rigid-ion Morse (force field) gives Ba₂SrSn₃O₉ (space group P4/mmm, tetragonal) (under biaxial strain of +3% in the (001) plane) a volume of 14.4 Å3/atom.
PBEsol predicts that InTe (space group Fm-3m) (-3.6% biaxial strain in the (001) plane) has a lowest q = 0 optical phonon frequency ν_opt (minus sign if imaginary) of 22.83 cm⁻¹.
B3PW91 gives YN (space group P6̄m2, hexagonal) a calculated minimum direct band gap of 1.153 eV. In experiments on YN (Fm-3m), the smallest direct gap is 1.45 eV (powder, optical absorption edge).
LDA gives TaWCo₃Cu (space group R3m, rhombohedral) (under biaxial strain of +1% in the (0001) plane, other dimensions fixed) a mean nearest-neighbor separation of 2.438 Å, a smallest first-neighbour distance of copper of 2.314 Å and a first-shell Cu bond distance (max.) of 2.322 Å.
PBEsol predicts that NbRu₂Pt (space group Fm3̄m, cubic) (remark: without LO-TO splitting) has a highest optical phonon frequency at Γ of 149 cm⁻¹.
PBE gives ordered SnCd₀.₅Hg₀.₅Te₂ (space group Cm, monoclinic) a CBM effective mass of 0.20 m₀.
SevenNet-0 (machine-learned potential) gives NiAgCu₂ (space group P2, monoclinic) (under biaxial strain of +4.5% in the (001) plane) a volume of 13.8 Å3/atom.
PBE gives Ti₄AlSiC₂ (space group Pm, monoclinic) a D(E) averaged from about 0.2 eV below to about 0.2 eV above EF of 0.434 states/eV per atom.
PET-OMat-S (machine-learned potential) gives ordered Ga₀.₅In₀.₂₅Al₀.₂₅P (space group P3m1, trigonal) (ordered P3m1 structure with 20% unlike-atom pairs) a volume of 22.2 Å3/atom.
rigid-ion Morse (force field) gives BaCaZr2O6 (space group Amm2) a volume of 14.4 Å3/atom.
LDA predicts that Sc2In3B3N8 (space group Pm) has a hole conductivity effective mass (directional harmonic mean) of 0.601 m₀.
PBEsol predicts that ordered KSn₀.₅Ge₀.₅Cl₃ (space group Pm, monoclinic) has a calculated minimum direct band gap of 2.801 eV.
B3LYP predicts that NiAs-type MnSe (space group P6₃/mmc, hexagonal) (uniaxial strain ε = +1% along [11̄00]) has a calculated minimum direct band gap of 2.633 eV and a largest local magnetic moment (spin contribution) of 4.347 Bohr magnetons. Measurements on MnSe (F-43m) find a band gap of 3.4 eV (film).
PBEsol gives FeNiTe₂ (space group P3̄m1, trigonal) (under biaxial strain of -1.5% in the (101̄0) plane) a D(E) averaged from about 0.2 eV below to about 0.2 eV above EF of 0.921 states/eV per atom, a mean Fermi velocity ⟨vF⟩ of 3.096 10⁵ m/s, an elastic strain energy of 5.428 meV/atom and a half-trace of the in-plane stress tensor (compression negative) of -3.331 GPa.
PBEsol predicts that a sheet of SnO (+1% uniaxial strain along a shortest lattice vector) has a mean nearest-neighbor separation of 2.222 Å, an out-of-plane distance between the outermost atoms of 2.356 Å, a smallest first-neighbour distance of oxygen of 2.222 Å, a first-shell O bond distance (max.) of 2.232 Å and an in-plane transverse strain of -1.090 %.
WC gives FeNiB (space group Ima2, orthorhombic) a net spin moment of 0.68 μ_B/atom.